## monoclinic AgW$_{4}$Ta$_{3}$ (Pm), +1% axial strain along [010] at fixed cross-section
DFT-PBE results
electronic density of states near the Fermi level (within about 0.2 eV): 0.715 states/eV per atom
total energy per atom referenced to zero strain: 1.634 meV/atom
uniaxial stress (+ tensile, − compressive): 3.212 GPa

## P5Br2 (R-3m), on the lattice of P5I2
PBE+D3(BJ) results
electronic density of states near the Fermi level (within about 0.2 eV): 0.570 states/eV per atom

## trigonal GaSbN$_{2}$ (P3m1), at the lattice parameters of GaAlN$_{2}$
DFT-PBEsol results
electronic density of states near the Fermi level (within about 0.2 eV): 0.308 states/eV per atom
Fermi velocity averaged over the Fermi surface: 4.340 10⁵ m/s

## monoclinic Nb$_{5}$Zr (P2/m)
DFT (r2SCAN) results
electronic density of states near the Fermi level (within about 0.2 eV): 1.398 states/eV per atom

## rhombohedral Zn$_{2}$SSe (R$\bar{3}$m)
DFT-PBEsol results
electronic density of states near the Fermi level (within about 0.2 eV): 0.227 states/eV per atom
Fermi velocity averaged over the Fermi surface: 4.107 10⁵ m/s

## FeCo2Pt (P2/m)
DFT-PBEsol results
electronic density of states near the Fermi level (within about 0.2 eV): 0.911 states/eV per atom
Fermi velocity averaged over the Fermi surface: 2.976 10⁵ m/s
spin polarisation in the vicinity of the Fermi level: -59.50 %
largest local magnetic moment (spin contribution): 2.660 μ_B

## hexagonal LaCa$_{7}$ (P$\bar{6}$m2), (0001) in-plane biaxial strain of -3%
LDA+SOC results
electronic density of states near the Fermi level (within about 0.2 eV): 1.542 states/eV per atom

## WMoP2I2 (P-6m2, no. 187)
DFT (LDA) results
electronic density of states near the Fermi level (within about 0.2 eV): 0.629 states/eV per atom

## trigonal TaZrTe$_{4}$ (P$\bar{3}$m1), -1.5% axial strain in the [11$\bar{2}$0] direction
rev-vdW-DF2 results
electronic density of states near the Fermi level (within about 0.2 eV): 0.566 states/eV per atom

## B2 CoTi (Pm$\bar{3}$m)
DFT-PBE results
remark: doubtful
electronic density of states near the Fermi level (within about 0.2 eV): 1.418 states/eV per atom
Fermi velocity averaged over the Fermi surface: 3.116 10⁵ m/s

## Mn2VSbTe5, sheet, +1% biaxial strain in its plane
DFT-PBEsol results
electronic density of states near the Fermi level (within about 0.2 eV): 0.605 states/eV per atom
spin polarisation in the vicinity of the Fermi level: 54.35 %
largest local magnetic moment (spin contribution): 4.074 μ_B
total energy per atom referenced to zero strain: 0.684 meV/atom
mean in-plane stress (σ$_{xx}$ + σ$_{yy}$)/2 (negative in compression): 1.021 N/m

## rhombohedral Hf$_{2}$CN (R$\bar{3}$m), +1% axial strain in the [100] direction
rSCAN results
electronic density of states near the Fermi level (within about 0.2 eV): 0.215 states/eV per atom
Fermi velocity averaged over the Fermi surface: 9.245 10⁵ m/s

## monoclinic PdNiSi$_{2}$ (P2$_{1}$/m)
LDA (VWN) results
electronic density of states near the Fermi level (within about 0.2 eV): 0.354 states/eV per atom

## orthorhombic TaTi$_{3}$Si$_{2}$Ge$_{2}$ (Pmmm)
DFT (LDA) results
electronic density of states near the Fermi level (within about 0.2 eV): 0.607 states/eV per atom

## Li2NbOsO6 (R-3)
DFT-PBE results
electronic density of states near the Fermi level (within about 0.2 eV): 0.428 states/eV per atom
spin polarisation in the vicinity of the Fermi level: 46.46 %
largest local magnetic moment (spin contribution): 1.272 μ_B

## monoclinic PdPtTi$_{2}$Si$_{4}$ (Pm), (100) in-plane biaxial strain of -2.4%
WC results
electronic density of states near the Fermi level (within about 0.2 eV): 0.394 states/eV per atom
total energy per atom referenced to zero strain: 9.871 meV/atom
direction-averaged in-plane stress σ$_{ip}$ (positive for tension): -3.846 GPa

## CoPd (P4/mmm), -1% biaxial strain in the (001) plane
vdW-DF results
electronic density of states near the Fermi level (within about 0.2 eV): 1.165 states/eV per atom
Fermi velocity averaged over the Fermi surface: 3.437 10⁵ m/s
spin polarisation in the vicinity of the Fermi level: -75.65 %
largest local magnetic moment (spin contribution): 1.835 μ_B
experiment: unstrained Co0.5Pd0.5 (alloy, Fm-3m): ordered moment 1.97 μB (for Co, magnetic diffuse neutron scattering)

## tetragonal Co$_{6}$WTa (P4/mmm)
DFT-PBE results
electronic density of states near the Fermi level (within about 0.2 eV): 0.922 states/eV per atom

## δ-TaN (Fm-3m)
LDA (VWN) results
electronic density of states near the Fermi level (within about 0.2 eV): 0.424 states/eV per atom

## monoclinic Si$_{2}$GeC (Cm), under an applied pressure of 4 GPa
PBE+D3 results
electronic density of states near the Fermi level (within about 0.2 eV): 0.135 states/eV per atom

## monoclinic GeSn$_{3}$C$_{6}$ (Cm)
DFT-PBE results
electronic density of states near the Fermi level (within about 0.2 eV): 0.235 states/eV per atom

## LiLaRu2O6 (P4/mmm), at 10 GPa
DFT-PBE results
electronic density of states near the Fermi level (within about 0.2 eV): 0.674 states/eV per atom

## NaCl-type aluminium arsenide
DFT (LDA) results
electronic density of states near the Fermi level (within about 0.2 eV): 0.391 states/eV per atom
Fermi velocity averaged over the Fermi surface: 7.496 10⁵ m/s

## monoclinic Si$_{4}$C$_{3}$Ge (Cm), +2% axial strain along [001] at fixed cross-section
DFT-PBEsol results
electronic density of states near the Fermi level (within about 0.2 eV): 0.117 states/eV per atom
total energy per atom referenced to zero strain: 4.439 meV/atom
uniaxial stress (+ tensile, − compressive): 5.962 GPa